Calculated properties

CdMoN2 (P63mc), on the lattice of ZnMoN2 by WC => DOS within ~0.2 eV of EF 0.072 states/eV per atom
U3O8 (Cmmm), +2.25% biaxial strain in the (010) plane by PBEsol+U => net magnetic moment μ 0.2 Bohr magnetons per atom
HgCoS2 (R-3m) by DFT (PBEsol) => θD^el 223.0 K
Cu3TeS3F (R3m) by PBEsol+D3 => directional harmonic mean hole mass ⟨1/mh*⟩⁻¹ 0.625 m_e
V2Mn4GeSi (P4/mmm), P4/mmm site ordering, fraction of unlike pairs = 100% by DFT (PBEsol) => V/N 11 Å3/atom
Ti4CrMoPt2 (P4/mmm) by LAK (remark: doubtful: it includes the strain energy of another functional's geometry) => ΔHf -0.5 eV atom⁻¹
Ru6Al5Si (Cmmm) by DFT (PBEsol) => ΔHf -0.7 eV atom⁻¹
HfCr3Al2C2 (P3m1) by r2SCAN meta-GGA => D_calc 7.010 g/cm³, mean distance to the closest neighbouring atom 2.173 angstrom, a-axis length 2.940 angstrom, unit-cell parameter c 13.05 angstrom, mean bond length between the Hf site and its 3 nearest neighbours 2.221 angstrom
W2Mo2SeTe7 (P3m1), +2% [1-100] uniaxial strain, lateral dimensions fixed by GLLB-SC => computed band gap Eg 0.4 eV
Cr8Ru (I4/mmm), +1.5% biaxial strain in the (001) plane by r2SCAN meta-GGA => strain component in the direction normal to (001) -0.935 %
InAsS4 (I-4) by HSE06 hybrid DFT => V/N 27 Å3/atom
Fe3SnSe2 (P63/mmc) by r²SCAN+rVV10 (remark: without LO-TO splitting) => highest phonon wavenumber at q = 0 (without LO–TO splitting) 285 cm^-1
AgCu4CoSn2 (Pmm2) by r2SCAN meta-GGA (remark: doubtful) => a-axis length 4.318 angstrom, unit-cell parameter c 4.836 angstrom
PuZn2 (P6/mmm) by DFT (PBEsol) => V/N 18 Å3/atom [experiment: PuZn2 (Fd-3m): volume = 19.47 Å³/atom (diffraction)]
ZnCN2 (P63/mmc) by PET-OMat-S (machine-learned potential) => B0 100 GPa
Co4Pd (I4/mmm), under biaxial strain of -1.5% in the (100) plane by DFT (PBEsol) => net magnetic moment μ 1.4 Bohr magnetons per atom
C2H6O6 (P21/c), 3 GPa by rVV10 (remark: without LO-TO splitting) => highest phonon wavenumber at q = 0 (without LO–TO splitting) 3008 cm^-1 [experiment: C2H6O6 (P21/c) at ambient pressure: highest zone-centre phonon = 3498 cm⁻¹ (295 K, polarized infrared reflectance)]
wolframite-type NiMoO4 (P2/c), +1.6% uniaxial strain along [010] by r2SCAN meta-GGA => highest spin magnetic moment among all atomic sites 1.642 μ_B, energy relative to the unstrained structure 1.330 meV per atom, applied uniaxial stress (σ > 0 for tension) 2.711 GPa [experiment: unstrained NiMoO4 (C2/m): ordered moment = 1.45 μB (for Ni, 1.5 K, neutron powder diffraction)]
Cs6OSe2 (P-3m1) by DFT (PBEsol) => computed band gap Eg 1.9 eV
HfGeO4 (Pmmn) by r2SCAN meta-GGA => electron effective mass 0.31 m_e
C16H22O8 (P-1), at 2 GPa by r2SCAN meta-GGA => directional harmonic mean hole mass ⟨1/mh*⟩⁻¹ 2.177 m_e
CdPbP2 (P-4m2) by SevenNet-l3i5 (machine-learned potential) => ΔHf 0.1 eV atom⁻¹
SnSTe (P21/m) by DFT-LDA => V/N 26 Å3/atom
2H-WTe2, uniaxially strained by -0.75% along [11-20] by vdW-DF-C09 => energy relative to the unstrained structure 0.615 meV per atom, applied uniaxial stress (σ > 0 for tension) -1.003 GPa